LaTaNbAu2 (space group I-4m2) / DFT-PBEsol / density of states within about 0.2 eV of the Fermi level 1.218 states/eV per atom
Cs2CaH2F2 (space group I4/mmm), under an applied pressure of 2 GPa / PET-MAD-S 1.6+D3(BJ) (machine-learned potential) (remark: without LO-TO splitting) / top optical phonon 1065 cm⁻¹
rock-salt TiC (space group Fm-3m), +1% uniaxial strain along [110] / DFT-HSE06 / volume 10.0 Å³ per atom [observed: unstrained TiC (Fm-3m): volume = 10.13 Å³/atom (diffraction)]
magnesium metaniobate (MgNb2O6) (space group C2/m) / DFT-PBEsol (remark: doubtful) / hole mass (harmonic mean over directions) 2.565 m_e
MnAs4 (space group P-1) / PBEsol+DMFT / calculated band gap 0.00 eV
ScZn2 (space group P6/mmm) / DFT-r2SCAN / volume 17.1 Å³ per atom
Mo4Se5STe2 (space group P1) / MACE-MPA-0+D3(BJ) (machine-learned potential) / bulk modulus 53 GPa
KAlSbH (space group R3m), -2% biaxial strain in the (0001) plane / DFT-r2SCAN / energy relative to the unstrained cell 5.957 meV/atom / mean in-plane stress, positive in tension -1.887 GPa
W3SnS6Se2 (space group P3m1) / r2SCAN+D3(BJ) / volume 19.6 Å³ per atom
Zr2TiN3 (space group Immm) / MACE-MPA-0 (machine-learned potential) (remark: without LO-TO splitting) / top optical phonon 504 cm⁻¹
Pt2CuGa (space group P4/mmm) / TPSS / energy of formation -0.51 eV per atom
Sc2Co2MnCuGe4 (space group C222) / MACE-MPA-0 (machine-learned potential) / bulk modulus 113 GPa